Computed values

Calculations on α-lithium aluminate (+1% equibiaxial strain in (0001)) with WC yield a V/N of 8.3 Å3/atom. Experimentally, unstrained LiAlO2 (P41212) has a volume of 10.43 Å³/atom (345 K, diffraction).
With SevenNet-0+D3(BJ) (machine-learned potential), we obtain for monoclinic In4S3Se3 in P2/m, #10 (+3% equibiaxial strain in (001)) a V/N of 24.7 Å3/atom.